According to HSE06@PBE, MgGeN2 (R3m, #160) has a calculated band gap of 1.5 eV. Measurements on MgGeN2 (Pna21) find a band gap of 4.28 eV (film, optical transmittance).
According to HSE06@PBE, the (110) surface of MgO (Fm-3m) (10.5 Å film) has a calculated band gap of 3.6 eV. When bulk MgO (rocksalt, Fm-3m) is measured, the band gap is 7.77 eV (300 K).
According to HSE06, an atomically thin sheet of ZrSe2 has a calculated band gap of 1.1 eV.
At the HSE06 level, hexagonal diamond Si (P63/mmc, #194) shows a calculated band gap of 1.0 eV. As measured, Si (P63/mmc) has a band gap of 1.2 eV (4-layer polytype, optical transmission).
At the r2SCAN level, the (11-20) surface of Ag2In (R-3m, #166) (slab thickness = 4.7 Å) shows a calculated band gap of 0.0 eV.
According to PBE, the (1 0 0) surface of Au3In (I4/mmm, #139) (slab thickness = 8.3 Å) has a calculated band gap of 0.0 eV.
At the LDA level, HfZrO4 (Pmmn) shows a calculated band gap of 4.1 eV.
According to PBE+D3, the (1 0 0) surface of HInO2 (Pmn21, #31) (slab thickness = 10.0 Å) has a calculated band gap of 1.5 eV. In the lab, HInO2 (Pmn21) shows an optical gap of 3.7 eV (at an unstated temperature, by diffuse reflectance, on a powder).